DFT results

Compound & Space group & Case & experiment & Functional & Remark & Result \\
\hline
Hf5C2Ge2Sn & R3m & - & - & PET-MAD-S 1.6 (machine-learned potential) & - & volume 20.5 Å³ per atom \\
Mn₂NiS₂Se & P3m1, no. 156 & -1% biaxial strain in the (11-20) plane & - & PET-OMat-S (machine-learned potential) & - & energy relative to the unstrained cell 1.428 meV/atom; mean in-plane stress, positive in tension -1.467 GPa \\
rutile TiO₂ & - & -0.75% biaxial strain in the (001) plane & unstrained TiO2 (rutile, P42/mnm): a = 4.594 Å, density = 4.24 g/cm³ (specific gravity) & GGA-PBEsol & - & lattice constant a 4.564 Å; lattice constant c 2.962 Å; density 4.300 g/cm³; mean distance to the nearest neighbour 1.947 Å; shortest distance from O to its first shell of neighbours 1.947 Å; longest distance from O to its first shell of neighbours 1.963 Å \\
Pb3S2Se & P-3m1 & -0.75% uniaxial strain along [0001] & - & GGA-PBE & without LO-TO splitting & top optical phonon 220 cm⁻¹ \\
ZrGeO₄ & Pmmm, no. 47 & - & - & rigid-ion Morse (force field) & - & lowest optical phonon at the zone centre (negative if imaginary) -97.05 cm⁻¹ \\
Ni₂AlFe & P4/mmm, no. 123 & +3% uniaxial strain along [001], other dimensions held & - & revPBE & - & net moment 0.88 μB per atom \\
ordered In₀.₇₅Ga₀.₂₅N & R3m, no. 160 & - & - & GGA-PBEsol & - & volume 14.5 Å³ per atom \\
SrSbP & P4/nmm, no. 129 & +2.4% biaxial strain in the (001) plane & - & r²SCAN & doubtful: the k-mesh, or the interpolation on it, may be too coarse & density of states within about 0.2 eV of the Fermi level 0.107 states/eV per atom \\
3C-SiC & F4̄3m, no. 216 & - & band gap = 2.3 eV & HSE03 & - & theoretical band gap 2.04 eV \\
TiTaO₄ & P4̄m2, no. 115 & - & - & GGA-PBE & doubtful: it includes the strain energy of another functional's geometry & energy of formation -2.70 eV per atom \\
Ti₅Ga₄ & P6₃/mcm, no. 193 & +3% uniaxial strain along [0001] & - & LAK & - & theoretical band gap 0.00 eV \\
GeZrTiO6 & P3m1 & - & - & GGA-PBE & - & hole mass (harmonic mean over directions) 0.959 m_e \\
Ca₂TiGeN₄ & I4̄, no. 82 & -3% biaxial strain in the (001) plane, other dimensions held & - & GGA-PBEsol & - & theoretical band gap 2.98 eV \\
NbWS₃Te & P3m1, no. 156 & -0.8% biaxial strain in the (0001) plane & - & PBE+D3(BJ) & - & strain normal to the (0001) plane 0.226 % \\
ordered Hg₀.₁₂₅Zn₀.₈₇₅S₀.₇₅Te₀.₂₅ & P3m1, no. 156 & - & - & GGA-PBEsol & - & lattice constant a 3.955 Å; lattice constant c 26.07 Å; density 5.200 g/cm³; mean distance to the nearest neighbour 2.368 Å \\
In₃P₂As & I4̄m2, no. 119 & - & - & MS2 & - & mean electron mass 0.06 electron masses \\